HfAgGa2 [P4/mmm, #123]; r²SCAN; lattice constant a: 4.176 Å; lattice constant c: 3.921 Å; density: 10.34 g/cm³; mean distance to the nearest neighbour: 2.864 Å; shortest distance from Hf to its first shell of neighbours: 2.864 Å; longest distance from Hf to its first shell of neighbours: 2.953 Å
Mn2AlB2 MAB phase; GGA-PBEsol; lattice constant a: 2.870 Å; lattice constant b: 11.00 Å; lattice constant c: 2.798 Å; density: 5.960 g/cm³; mean distance to the nearest neighbour: 1.991 Å; vs lab value: a = 2.923, b = 11.07, c = 2.899 Å (powder X-ray diffraction, on the paper's own axes)
tetragonal ZrOS, -1.2% biaxial strain in the (110) plane; r²SCAN; lattice constant a: 3.595 Å; lattice constant c: 6.300 Å; density: 5.683 g/cm³; mean distance to the nearest neighbour: 2.362 Å; shortest distance from S to its first shell of neighbours: 2.718 Å; longest distance from S to its first shell of neighbours: 3.034 Å; vs lab value: unstrained ZrOS (phase not stated): density = 4.87 g/cm³
ordered PdSe1.5S0.5 [P21, #4], +2% biaxial strain in the (001) plane; rev-vdW-DF2; lattice constant a: 5.894 Å; lattice constant b: 5.992 Å; lattice constant c: 7.002 Å; density: 6.470 g/cm³; mean distance to the nearest neighbour: 2.374 Å; shortest distance from Pd to its first shell of neighbours: 2.417 Å